Simulation summary

Formula, Space group, Method, Result, experiment
LaRh2Ga3, "P6/mmm, No. 191", r2SCAN meta-GGA, volumetric mass density 8.57 g/cm³; cohesion energy 4.65 eV atom⁻¹; D(E_F) 0.82 per eV per atom, -
ThOBr, "R-3m, No. 166", r2SCAN+rVV10, calculated band gap of the free-standing monolayer 1.09 eV, -
wurtzite InSb, -, r2SCAN+rVV10, volume per atom 34.7 Å3/atom, InSb (F-43m): volume 34.12 Å³/atom (diffraction)
Lu2NpSc2Pt5, "Cmcm, No. 63", DFT (PBEsol), magnetic moment per atom 0.00 μB per atom, -
CsPdO2, Cmcm, r2SCAN meta-GGA, shear modulus 10 GPa; modulus of elasticity in tension 28 GPa, -
HfWO4, "P21/c, No. 14", r2SCAN meta-GGA, magnetic moment per atom 0.00 μB per atom, -
Ba3CdGa2Si3, P-62m, r2SCAN meta-GGA, magnetic moment per atom 0.05 μB per atom, -
K4Na5Rh2O9, "P-1, No. 2", r2SCAN meta-GGA, formation energy from the elements -1.25 eV atom⁻¹, -
K2CuF4, "Cmce, No. 64", r2SCAN meta-GGA, volumetric mass density 3.35 g/cm³; cohesion energy 3.86 eV atom⁻¹, K2CuF4 (I4/mmm): density 3.29 g/cm³
Gd2Co6Ni11, "R-3m, No. 166", DFT (PBE), maximum atomic magnetic moment μ_max 7.07 μB; volume magnetization μ_0M 0.01 T; absolute DOS spin polarization at E_F 72 %; energy of the lowest non-ferromagnetic order relative to the ferromagnetic state -10 meV per magnetic atom, -
TlVO3, "Pbcm, No. 57", DFT (PBE), calculated minimum vertical gap between the valence and conduction bands 2.76 eV, -
W2RhIr2B5, Imm2, r2SCAN meta-GGA, shear modulus 186 GPa; modulus of elasticity in tension 465 GPa, -
ordered Au3I0.5Br1.5, "Cmcm, No. 63", r2SCAN+D4, volume per atom 27.4 Å3/atom, -
K2MgCrF6, "Cmmm, No. 65", r2SCAN+U, volumetric mass density 3.28 g/cm³, -
UAu2Bi2, "P63/mmc, No. 194", r2SCAN meta-GGA, maximum atomic magnetic moment μ_max 2.57 μB; volume magnetization μ_0M 0.00 T; absolute DOS spin polarization at E_F 0.0 %; energy of the lowest non-ferromagnetic order relative to the ferromagnetic state -129 meV per magnetic atom, -
SrNi12, "I4/mmm, No. 139", r2SCAN meta-GGA, magnetic moment per atom 0.61 μB per atom, -
Cs5Ni2B3O10, "P2, No. 3", r2SCAN+U, calculated E_g 1.86 eV, -
Sr2PbTiO6, "I4/m, No. 87", r2SCANh, magnetic moment per atom 0.00 μB per atom, -
KFeAs, P4/nmm, r2SCAN meta-GGA, maximum atomic magnetic moment μ_max 3.04 μB; volume magnetization μ_0M 0.00 T; energy of the lowest non-ferromagnetic order relative to the ferromagnetic state -323 meV per magnetic atom, -
pyrochlore La2Hf2O7, Fd-3m, r2SCAN meta-GGA, volumetric mass density 7.93 g/cm³; E_hull (compound itself excluded from the hull) -70 meV per atom; cohesion energy 7.53 eV atom⁻¹, density 7.84 g/cm³ (pyrochlore)
KAgSe, "P63/mmc, No. 194", r2SCAN+rVV10, volumetric mass density 4.73 g/cm³; E_hull (compound itself excluded from the hull) -20 meV per atom; cohesion energy 3.07 eV atom⁻¹, "KAgSe (PbFCl type, P4/nmm): density 4.84 g/cm³ (X-ray density, X-ray diffraction)"
Hf2GeO6, "C2/c, No. 15", DFT (PBE), volumetric mass density 8.76 g/cm³; E_hull (compound itself excluded from the hull) 76 meV per atom; cohesion energy 6.69 eV atom⁻¹, -
NaBaBO3, C2/m, PBE0, formation energy from the elements -2.62 eV atom⁻¹, -
NaAuF4, "P4/mcc, No. 124", r2SCAN meta-GGA, volumetric mass density 5.69 g/cm³; E_hull (compound itself excluded from the hull) 67 meV per atom; cohesion energy 3.18 eV atom⁻¹, "NaAuF4 (KBrF4 type, I4/mcm): density 5.88 g/cm³ (powder, X-ray density)"